Calculated properties

r2SCAN+rVV10 predicts that InSiPS [P63mc] has a calculated least direct gap of 1.63 eV.

DFT-HSE06 predicts that cadmium pyroniobate [Fd3̄m] has a calculated least direct gap of 4.01 eV.

r2SCANh gives CsCdAlP2 [Cccm] a calculated least direct gap of 1.90 eV, a calculated band gap with spin-orbit coupling of 1.79 eV, a density of 3.83 g/cm³ and an energy above competing phases of 28 meV/atom.

DFT-HSE06 predicts that rhombohedral CsGeCl3 [R3m] has a calculated least direct gap of 2.43 eV.

DFT-HSE06 gives MgV₂S₄ [Pnnm] a calculated least direct gap of 1.44 eV.

HSE06+D3 gives 2H-zinc sulfide a calculated least direct gap of 3.53 eV, a density of 4.20 g/cm³ and an energy above competing phases of 5 meV/atom. When ZnS (P63mc) is measured, the band gap is 3.91 eV (2H, 2 K, gap at Gamma) and the density is 4.09 g/cm³ (wurtzite 2H, X-ray density).

DFT-HSE06 predicts that TlGeS [P3̄m1] has a calculated least direct gap of 0.66 eV.

DFT-HSE06 predicts that Ag₆Cd₃Sb₄Se₉S₃ [R3] has a calculated least direct gap of 1.60 eV and a calculated band gap with spin-orbit coupling of 1.54 eV.

DFT-HSE06 predicts that Pb4AsP3 [P-1] has a calculated least direct gap of 1.01 eV.

DFT-HSE06 predicts that CsAgSnTe₃ [C2/c] has a calculated least direct gap of 0.74 eV.

DFT-HSE06 predicts that ScGa₃O₆ [R3] has a calculated least direct gap of 5.27 eV and a calculated band gap with spin-orbit coupling of 5.12 eV.

DFT-HSE06 predicts that Sr4SnO6 [R-3c] has a calculated least direct gap of 4.76 eV, a calculated band gap with spin-orbit coupling of 4.72 eV, a density of 5.53 g/cm³ and an energy above competing phases of 26 meV/atom.

HSE06+D3 gives (Se₄)(SO₃F)₂ [P1̄] a calculated least direct gap of 1.80 eV, a density of 3.58 g/cm³ and an energy above competing phases of -22 meV/atom.

DFT-HSE06 predicts that Cd₂PI [P4₁2₁2] has a calculated least direct gap of 2.13 eV and a calculated band gap with spin-orbit coupling of 2.05 eV.

DFT-HSE06 predicts that Li₃Ti₄Ni₄In₃Sn [R3m] has a calculated least direct gap of 0.81 eV.

DFT-HSE06 gives Gd₃O₃N [R3m] a calculated least direct gap of 4.02 eV.

DFT-HSE06 predicts that KNa₄Ca₄(AsO₄)₄F [I4/m] has a calculated least direct gap of 5.61 eV.

DFT-HSE06 gives KBa₂InTe₃ [R3m] a calculated least direct gap of 1.88 eV and a calculated band gap with spin-orbit coupling of 1.60 eV.

DFT-HSE06 gives alpha-vanadium pentoxide a calculated least direct gap of 3.63 eV. In the lab, V2O5 (Pmmn) shows a smallest direct gap of 2.3 eV (powder, diffuse reflectance).

HSE06+D3 gives dicalcium silicide [P6₃/mmc] a calculated least direct gap of 0.89 eV, a density of 2.01 g/cm³ and an energy above competing phases of 576 meV/atom. Experiment gives Ca2Si (Pnma) a band gap of 0.9 eV (298 K) and a density of 2.12 g/cm³ (X-ray density).

HSE06+D3 gives GeSi₂ [R3̄] a calculated least direct gap of 1.58 eV, a density of 3.60 g/cm³ and an energy above competing phases of 206 meV/atom.

DFT-HSE06 gives TlSbSeS [P-1] a calculated least direct gap of 1.42 eV.

r2SCANh gives Au₄SiO₈ [I4₁/a] a calculated least direct gap of 1.41 eV and a density of 8.35 g/cm³.

DFT-HSE06 gives Cs3InSb2 [Ibam] a calculated least direct gap of 1.26 eV and a calculated band gap with spin-orbit coupling of 1.16 eV.

DFT-HSE06 gives Hg3As2Se6 [I-43m] a calculated least direct gap of 2.17 eV and a calculated band gap with spin-orbit coupling of 2.17 eV.

DFT-HSE06 predicts that KGa3SnP4 [P3m1] has a calculated least direct gap of 1.64 eV.

DFT-HSE06 predicts that zircon-type NbBO₄ has a calculated least direct gap of 4.27 eV.

DFT-HSE06 predicts that K₂Li₄Lu₄O₉ [C2/m] has a calculated least direct gap of 5.29 eV, a density of 6.46 g/cm³ and an energy above competing phases of 14 meV/atom.

DFT-HSE06 predicts that IrGeP [Pmn2₁] has a calculated least direct gap of 1.09 eV, a density of 10.44 g/cm³ and an energy above competing phases of 10 meV/atom.

DFT-HSE06 gives Sr₂Pb [Pnma] a calculated least direct gap of 0.22 eV, a density of 5.38 g/cm³ and an energy above competing phases of -69 meV/atom.

r2SCAN+rVV10 gives CsPrS2 [R-3m] (remark: 4f levels left out) a calculated least direct gap of 2.76 eV.

DFT-HSE06 predicts that ZnSb₂ [P2₁/c] has a calculated least direct gap of 0.88 eV and a density of 5.45 g/cm³.